Simulation summary

crystal; symmetry; system; method; remark; result; measured
C16 Zr2Ni; -; -; r²SCAN; -; "lattice parameter a 6.469 Å; c-axis lattice parameter 5.244 Å; density 7.298 g/cm³; mean nearest-neighbor separation 2.708 Å"; a = 6.477, c = 5.241 Å (diffraction), density = 7.234 g/cm³ (single crystal, 293 K)
orthorhombic SnSi3Ge4; Amm2; -1.2% biaxial strain in the (001) plane; HSE06; -; theoretical minimum vertical band gap 0.685 eV; -
trigonal Ba3HfSn2O9; P-3m1; -; SevenNet-l3i5 (machine-learned potential); -; compression modulus 147 GPa; -
monoclinic Ga3AlP3As; Cm; +1.5% biaxial strain in the (001) plane; PET-OMat-S (machine-learned potential); -; average volume per atom 22.0 Å3/atom; -
monoclinic ZrTi6N7; C2/m; +1.5% biaxial strain in the (001) plane, other dimensions held; GFN1-xTB (tight binding); -; "strain energy Es 8.071 meV atom⁻¹; half-trace of the in-plane stress tensor (compression negative) 7.408 GPa"; -
fluorite-type purple plague; -; -; GGA-PBEsol; -; average volume per atom 18.0 Å3/atom; volume = 18.00 Å³/atom (diffraction)
cubic Ca3CS; Pm-3m; -; LDA; -; average volume per atom 21.8 Å3/atom; -
rhombohedral CoAuIn2Al2; R-3m; -; r²SCAN; -; average volume per atom 19.3 Å3/atom; -
trigonal Al2NP; P3m1; +2.4% biaxial strain in the (10-10) plane, other dimensions held; GGA-PBEsol; -; "mean nearest-neighbor separation 2.047 Å; minimum first-shell coordination distance d_min of N 1.926 Å; longest N–neighbour distance in the first coordination sphere 2.097 Å"; -
rhombohedral ZnNiO2; R-3m; -; CHGNet 0.3.0 (machine-learned potential); -; average volume per atom 9.8 Å3/atom; -
cubic Ga3SbN4; P-43m; -; LDA; -; DOS near EF (about ±0.2 eV) 0.258 states/eV per atom; -
tetragonal Fe6Co6PtNi; P4mm; +0.5% biaxial strain in the (100) plane; EAM (force field); -; "strain energy Es 0.242 meV atom⁻¹; half-trace of the in-plane stress tensor (compression negative) 0.668 GPa"; -
monoclinic CeHf3Si4; Pm; +0.5% uniaxial strain along [100]; GGA-PBEsol; -; theoretical band-gap energy 0.00 eV; -
ZrO2; P42/nmc; -; rSCAN; doubtful: it includes the strain energy of another functional's geometry; formation enthalpy -3.79 eV per atom; ZrO2 (monoclinic, P21/c): formation enthalpy = -1100 kJ/mol (298 K)
A-type yttrium oxide; P-3m1; -; GGA-PBEsol; -; theoretical band-gap energy 4.13 eV; Y2O3 (Ia-3): band gap = 5.5 eV
orthorhombic Y2AlSi2; Immm; +4.5% uniaxial strain along [010], other dimensions held; GGA-PBEsol; -; "DOS near EF (about ±0.2 eV) 0.495 states/eV per atom; strain energy Es 13.56 meV atom⁻¹; uniaxial stress σ (positive in tension) 5.163 GPa"; -